DFT results

formula; space group; system; functional; remark; result; measured
FeIr3; Pm-3m; -; optB88-vdW; "not the ground state; doubtful"; Fermi-surface average of vF 2.889 10⁵ m/s; -
TaAs (tantalum arsenide); P63/mmc; -; PBEsol; doubtful; Fermi-surface average of vF 3.895 10⁵ m/s; -
Mn2FeCo; P4/mmm; -; PBEsol; -; "Fermi-surface average of vF 2.428 10⁵ m/s; spin polarization P close to the Fermi level 75.03 %; max. atomic spin moment ms 2.315 Bohr magnetons"; -
Bi; P4/nmm; -; PBE; doubtful; Fermi-surface average of vF 13.46 10⁵ m/s; -
NbWMo; P3m1; -; PBEsol; -; Fermi-surface average of vF 7.717 10⁵ m/s; -
hcp rhenium; -; -; r2SCAN; doubtful; Fermi-surface average of vF 5.300 10⁵ m/s; -
L21 TiCo2Sn; -; +1% uniaxial strain along [110]; PBEsol; -; "Fermi-surface average of vF 2.719 10⁵ m/s; max. atomic spin moment ms 1.013 Bohr magnetons; total energy per atom referenced to zero strain 0.885 meV per atom; σ (uniaxial, tension positive) 2.265 GPa"; unstrained TiCo2Sn (Fm-3m): ordered moment = 1.03 μB (for Co, Moment per Co)
Co3Fe; P-3m1; -; PBE; -; "Fermi-surface average of vF 2.635 10⁵ m/s; spin polarization P close to the Fermi level -64.56 %; max. atomic spin moment ms 2.383 Bohr magnetons; direction-averaged Drude plasma frequency 5.598 eV; in-plane Drude plasma frequency 5.615 eV; intraband plasma frequency ωp (E ∥ c) 5.564 eV"; -
HfMoN2; P-3m1; +2.25% uniaxial strain along [1-100]; PBEsol; doubtful; Fermi-surface average of vF 3.492 10⁵ m/s; -
Li2InSn; Fm-3m; at 8 GPa; r2SCAN; doubtful; Fermi-surface average of vF 12.68 10⁵ m/s; -
B2 rhodium aluminide; Pm-3m; -; RPBE; doubtful; Fermi-surface average of vF 4.932 10⁵ m/s; -
TiIrCoAl; P4mm; -; r2SCAN; doubtful; Fermi-surface average of vF 2.549 10⁵ m/s; -
Al2HgSn; Cm; -; vdW-DF2; doubtful; Fermi-surface average of vF 10.07 10⁵ m/s; -
ordered TiSe0.5S0.5; Imm2; -; r2SCAN+SOC; -; Fermi-surface average of vF 2.323 10⁵ m/s; -
CuAuO2; R-3m; at 8 GPa; PBE; -; "Fermi-surface average of vF 2.875 10⁵ m/s; spin polarization P close to the Fermi level 9.30 %; max. atomic spin moment ms 0.570 Bohr magnetons"; -
Ni3Si; Pm-3m; -; PBEsol; -; Fermi-surface average of vF 1.680 10⁵ m/s; -
AgSn3; Pm-3m; -; r2SCAN; -; Fermi-surface average of vF 8.976 10⁵ m/s; -
L12 Fe3Ga; Pm-3m; -; PBEsol; -; "Fermi-surface average of vF 2.715 10⁵ m/s; max. atomic spin moment ms 2.309 Bohr magnetons; direction-averaged Drude plasma frequency 3.318 eV; ρ0λ averaged over transport directions 17.36 10⁻¹⁶ Ω m²"; Fe3Ga (Fm-3m): ordered moment = 2.18 μB (for Fe, 298 K, site D)
CuAl3; R-3m; -; rSCAN; doubtful; Fermi-surface average of vF 9.558 10⁵ m/s; -
NbVP2; Imm2; -; SCAN; -; Fermi-surface average of vF 2.618 10⁵ m/s; -
α′-Ag3In; -; at 20 GPa; SCAN; -; Fermi-surface average of vF 14.10 10⁵ m/s; -
AgCuF2; P4/mmm; -; r2SCAN+D3(BJ); -; Fermi-surface average of vF 1.656 10⁵ m/s; -
SnZrGe2; P-4m2; -; RPBE; -; "Fermi-surface average of vF 3.493 10⁵ m/s; C11 60.58 GPa; C12 35.35 GPa; C13 41.83 GPa; C33 67.12 GPa; C44 -1.67 GPa"; -
CdAg; Pm-3m; -; PBEsol; doubtful; Fermi-surface average of vF 14.61 10⁵ m/s; -